Computed values

Formula, Space group, Case, Method, Remark, Calculated Eg^dir [eV], measured
NbO4Sb, Cmmm, -, PBEsol, -, 0.400, "NbO4Sb (Pna21): band gap = 3.1 eV (powder, diffuse reflectance)"
zirconium diselenide, -, "two-dimensional structure, in the SnSe2 lattice", LDA, -, 1.093, -
ordered Cd0.875Hg0.125S, Cm, -, PBEsol+D3, -, 1.069, -
InO3Sc, P3m1, (11-20) plane strained biaxially by -2.4%, vdW-DF-cx, -, 2.242, -
ordered Si1.5Ge1.5N4, Pm, -, mBJ, -, 4.447, -
BN, Fmm2, "+4.5% biaxial strain in the (010) plane, other dimensions held", GW (G₀W₀@PBE), -, 5.736, "BN (hexagonal (h-BN), P63/mmc): smallest direct gap = 6.45 eV (film, doped, 300 K, photocurrent excitation spectroscopy)"
C2SiZr, R3m, "ε = +2.25% along [0001], all other strain components zero", GLLB-SC, -, 2.002, -
FeLiN, P63mc, -1.5% axial strain in the [0001] direction, vdW-DF-C09, doubtful: the gap is so narrow that the bands may be crossed or inverted, 0.596, -